Within r2SCAN, a (11-20)-oriented rhombohedral titanium surface [R-3m] (7.2 Å thick film) is found to have a calculated E$_g$ of 0.00 eV. As measured, bulk Ti (P63/mmc) has a band gap of 0 eV (a metal, no gap).